{"compound": "MnSiS3", "system": "2D sheet", "method": "GGA-PBE", "D(E) averaged from about 0.2 eV below to about 0.2 eV above E_F [states/eV per atom]": 0.417, "DOS spin polarization near E_F [%]": -45.54, "highest spin moment of any atom [μB]": 2.424}
{"compound": "La2Au4CdGe", "space_group": "R-3m", "system": "+1.6% biaxial strain in the (10-10) plane", "method": "GGA-PBEsol", "computed VBM–CBM gap [eV]": 0.0}
{"compound": "monoclinic TaNbO5", "space_group": "P2/m, monoclinic", "method": "CHGNet 0.3.0 (machine-learned potential)", "average volume per atom [Å3/atom]": 18}
{"compound": "γ-CuTi-type ZrAg", "method": "r²SCAN", "C13 [GPa]": 95.09, "C33 [GPa]": 153.5, "C44 [GPa]": 72.29, "Hill-averaged Poisson ratio": 0.307, "polycrystalline longitudinal sound velocity [km s⁻¹]": 4.711, "aggregate shear-wave velocity V_S [km s⁻¹]": 2.488}
{"compound": "rhombohedral PbHg2I6", "space_group": "R3m, rhombohedral", "method": "PBE+D3(BJ)", "average volume per atom [Å3/atom]": 38}
{"compound": "pyrite-type stannic oxide", "system": "at 8 GPa", "method": "optB88-vdW", "average volume per atom [Å3/atom]": 11, "expt.": "SnO2 (P42/mnm) at ambient pressure: volume 11.92 Å³/atom (diffraction)"}
{"compound": "cubic ordered Sn0.25Si0.75C", "space_group": "P-43m, cubic", "system": "-3.6% uniaxial strain along [111]", "method": "DFT-LDA", "strain energy E_s [meV per atom]": 21.23, "axial stress under uniaxial loading (tensile positive) [GPa]": -16.78}
{"compound": "monoclinic LaAgSTe", "space_group": "P21/c, monoclinic", "method": "MACE-MPA-0 (machine-learned potential)", "remark": "without LO-TO splitting", "maximum zone-center phonon frequency (no LO-TO splitting) [cm-1]": 237}
{"compound": "orthorhombic PdNiGe2", "space_group": "Pmn21, orthorhombic", "system": "+3% uniaxial strain along [010]", "method": "GGA-PBE", "average volume per atom [Å3/atom]": 15}
{"compound": "Pb5HgSTe5", "space_group": "Cm", "method": "GGA-PBE", "average volume per atom [Å3/atom]": 41}
{"compound": "Pb6C5Ge", "space_group": "P31m", "method": "MACE-MPA-0 (machine-learned potential)", "remark": "without LO-TO splitting", "maximum zone-center phonon frequency (no LO-TO splitting) [cm-1]": 403}
{"compound": "half-Heusler ScNiSb", "method": "GGA-PBEsol", "average volume per atom [Å3/atom]": 18}
{"compound": "GePb3", "space_group": "P-4m2", "method": "SCAN", "D(E) averaged from about 0.2 eV below to about 0.2 eV above E_F [states/eV per atom]": 0.284}
{"compound": "monoclinic W3TiSe5Te3", "space_group": "Pm, monoclinic", "method": "PBE+D3(BJ)", "formation energy from the elements [eV/atom]": -0.5}
{"compound": "orthorhombic ordered Hf0.25Zr0.25Ti0.5O2", "space_group": "Imm2, orthorhombic", "method": "GGA-PBE", "reciprocal of the direction-averaged inverse hole effective mass [m_0]": 2.327}
{"compound": "monoclinic ordered Sb2S0.5Te2.5", "space_group": "Pm, monoclinic", "method": "PBE+D3(BJ)", "formation energy from the elements [eV/atom]": -0.1}